Computed values

Task: estimate the PBEsol result for strontium iodide (space group No. 62) (under uniaxial strain of +1.5% in the [100] direction).
Answer: calculated band gap 3.55 eV

Task: estimate the LDA result for InBPSb (space group No. 25).
Answer: calculated band gap 0.00 eV

Q: What does PBE+D3(BJ) give for Mo4SSe7 (space group Cm)?
A: The hole mass (harmonic mean over directions) is 0.899 m_e.

Task: estimate the r2SCAN result for CdZnS2 (space group No. 160).
Answer: hole mass (harmonic mean over directions) 0.406 m_e

Q: What does PET-OMat-S (machine-learned potential) give for Ge5SiN8 (space group I-4)?
A: The shear modulus (Hill average) is 107.4 GPa, the Young's modulus (Hill average) is 271.8 GPa, the elastic constant C11 is 280.7 GPa, the elastic constant C12 is 151.5 GPa, the elastic constant C13 is 148.8 GPa and the elastic constant C33 is 280.6 GPa.

Task: estimate the r2SCAN result for B2 YRh (space group Pm-3m) (at 4 GPa).
Answer: density of states within about 0.2 eV of the Fermi level 0.491 states/eV per atom and mean Fermi velocity 5.271 10⁵ m/s

Q: What does LDA give for PbHgSe2 (space group No. 115)?
A: The energy of formation is -0.16 eV/atom.

Task: estimate the PBE result for In8N5P3 (space group P3m1) (-1.5% biaxial strain in the (0001) plane).
Answer: volume 19.1 Å³/atom

Task: estimate the TPSS result for HfTaC2 (space group No. 123).
Answer: density of states within about 0.2 eV of the Fermi level 0.268 states/eV per atom and mean Fermi velocity 8.068 10⁵ m/s

Task: estimate the PBEsol result for Al2NP (space group No. 156) (+2% (0001) biaxial strain, out-of-plane dimension fixed).
Answer: lowest optical phonon at the zone centre (negative if imaginary) 145.4 cm⁻¹

Task: estimate the PET-OMat-S (machine-learned potential) result for GaInN2 (space group No. 166).
Answer: lowest optical phonon at the zone centre (negative if imaginary) 117.9 cm⁻¹

Task: estimate the PBE result for Mg2ScNi (space group No. 185).
Answer: largest spin moment on one atom 0.000 μB

Task: estimate the PBE result for RbCl (space group Pm-3m) (+2.4% biaxial strain in the (110) plane).
Answer: calculated smallest direct gap 5.059 eV
Measurements on unstrained RbCl (Fm-3m) find a band gap of 8.29 eV.

Task: estimate the PBE+D3(BJ) result for Hf3ZrSe8 (space group C2/m).
Answer: lattice constant a 25.11 Å, lattice constant b 3.724 Å, lattice constant c 6.437 Å, density 7.183 g/cm³, mean distance to the nearest neighbour 2.667 Å and β of the conventional cell 104.8 °

Task: estimate the r2SCAN0 result for Na3V6N11 (space group P4bm) (+1.2% biaxial strain in the (100) plane).
Answer: calculated smallest direct gap 2.882 eV

Q: What does PBEsol give for GeSi5C6 (space group P3m1)?
A: The bulk modulus is 216 GPa.

Task: estimate the SevenNet-l3i5 (machine-learned potential) result for rock-salt ZnO (space group Fm-3m) (+1% biaxial strain in the (111) plane).
Answer: energy relative to the unstrained cell 1.796 meV/atom and mean in-plane stress, positive in tension 2.799 GPa

Task: estimate the SevenNet-0 (machine-learned potential) result for FePtPdNi (space group No. 47) (-3.6% (010) biaxial strain, out-of-plane dimension fixed).
Answer: energy relative to the unstrained cell 36.99 meV/atom and mean in-plane stress, positive in tension -13.67 GPa

Q: What does rigid-ion Morse (force field) give for ilmenite-type MgGeO3 (space group R-3)?
A: The volume is 9.9 Å³/atom.
Experiment gives it a volume of 9.67 Å³/atom (diffraction).

Task: estimate the PBEsol result for MnP-type chromium phosphide.
Answer: energy of formation -0.65 eV/atom
Measurements on CrP (Pnma) find a formation enthalpy of -106.7 kJ/mol (298 K).

Q: What does PBE give for CoNi3Ge2Si2 (space group No. 6) (-0.75% (001) biaxial strain)?
A: The lattice constant a is 5.271 Å, the lattice constant b is 3.290 Å, the lattice constant c is 5.880 Å, the density is 7.108 g/cm³, the mean distance to the nearest neighbour is 2.308 Å and the shortest distance from Ge to its first shell of neighbours is 2.322 Å.

Task: estimate the PBE result for ErGa3 (space group No. 221) (pressurized to 10 GPa).
Answer: net moment 0.63 μB/atom

Task: estimate the LDA result for Sc3AlN4 (space group No. 65).
Answer: volume 10.2 Å³/atom

Task: estimate the PBEsol result for In2PAs (space group P-4m2) (+2.25% biaxial strain in the (001) plane, other dimensions held).
Answer: mean distance to the nearest neighbour 2.611 Å, shortest distance from P to its first shell of neighbours 2.597 Å and longest distance from P to its first shell of neighbours 2.597 Å